LDA run on ZrTe5 (Cmcm, no. 63) finished: volume = 32 Å³/atom
PET-OMat-S (machine-learned potential) run on Zr6GaP2 (P-62m) finished: volume = 19 Å³/atom
HSE06 run on Si2SO3 (Cc, no. 9), P1 order with 54% unlike pairs finished: volume = 16 Å³/atom
PBEsol run on Sr2SnBr8 (C2/m, no. 12) finished: volume = 33 Å³/atom
PET-OMat-S (machine-learned potential) run on SrLu2HfO6 (R-3, no. 148), +1% biaxial strain in the (0001) plane finished: volume = 15 Å³/atom
PBEsol run on ReB3 (R-3m, no. 166) finished: volume = 9 Å³/atom
HSE06 run on Cs2KSnOF5 (I4mm, no. 107), -1.6% uniaxial strain along [110] finished: volume = 20 Å³/atom
HSE06 run on BaCaNH (P63mc, no. 186) finished: volume = 19 Å³/atom
r2SCAN-L run on Ag3Sn (Imm2) finished: volume = 19 Å³/atom; vs measured: Ag3Sn (Pmmn): volume = 18.49 Å³/atom (diffraction)
HSEsol run on Ga2B4N3P3 (P3m1, no. 156) finished: volume = 11 Å³/atom
PBEsol run on CuCoBr2I2 (P1, no. 1) finished: volume = 30 Å³/atom
r2SCAN run on ZrTa2C3 (Immm, no. 71) finished: volume = 12 Å³/atom
MACE-MPA-0 (machine-learned potential) run on TiNiAl6 (C2/m, no. 12), C2/m order with 50% unlike pairs (remark: doubtful: it relaxed to a cell whose proportions differ from the given one's by over 8%) finished: volume = 15 Å³/atom
r2SCAN run on Pd8Cd (I4/mmm, no. 139) finished: volume = 15 Å³/atom
PBEsol run on Ti2SnN (P63/mmc, no. 194), +2% biaxial strain in the (0001) plane finished: volume = 15 Å³/atom
PBEsol run on Mg2Pb5S5Se2 (Cm, no. 8) finished: volume = 24 Å³/atom
SevenNet-0 (machine-learned potential) run on YUO4 (I41/amd) finished: volume = 13 Å³/atom
HSE06 run on Nb3Zr2W3 (Immm) finished: volume = 18 Å³/atom
PET-OMAD-S (machine-learned potential) run on MgHg2Zn2S5 (C2221) finished: volume = 22 Å³/atom
PET-OMat-S (machine-learned potential) run on Ti3NbCu2 (P4/mmm, no. 123), +2.4% biaxial strain in the (100) plane finished: volume = 16 Å³/atom
PBEsol run on antifluorite Rb2O (Fm-3m), at 1 GPa finished: volume = 24 Å³/atom; vs measured: Rb2O (Fm-3m) at ambient pressure: volume = 25.52 Å³/atom (diffraction)
PBEsol run on AgGaTe2 (P3m1) finished: volume = 26 Å³/atom; vs measured: AgGaTe2 (I-42d): volume = 29.51 Å³/atom (diffraction)
PBEsol run on FrRb2TaTe4 (P-42c), P222 order with 33% unlike pairs finished: volume = 44 Å³/atom
CHGNet 0.3.0+D3(BJ) (machine-learned potential) run on MgTa2O6 (C2/m, no. 12) finished: volume = 12 Å³/atom; vs measured: MgTa2O6 (P42/mnm): volume = 11.38 Å³/atom (diffraction)
r2SCAN run on Sr3Sn2GeF18 (R32, no. 155) finished: volume = 16 Å³/atom
r2SCAN run on Nb3Ru4In (R-3m), -1.5% biaxial strain in the (0001) plane finished: volume = 16 Å³/atom
PET-MAD-S 1.6 (machine-learned potential) run on Zr2Ti2Si3GeTe4 (Cc, no. 9) (remark: doubtful: it relaxed to a cell whose proportions differ from the given one's by over 8%) finished: volume = 22 Å³/atom
GAM run on In5GaP6 (C2/m, no. 12) finished: volume = 22 Å³/atom
PBEsol run on Mo5Ir (Amm2, no. 38) finished: volume = 15 Å³/atom
PET-MAD-S 1.6 (machine-learned potential) run on Na4HF3 (Pm-3m, no. 221) finished: volume = 12 Å³/atom
PBEsol run on Cd5Hg3S8 (P3m1, no. 156), P3m1 order with 25% unlike pairs finished: volume = 25 Å³/atom
HSE06 run on ScCuAlSn (Pmmm, no. 47) finished: volume = 18 Å³/atom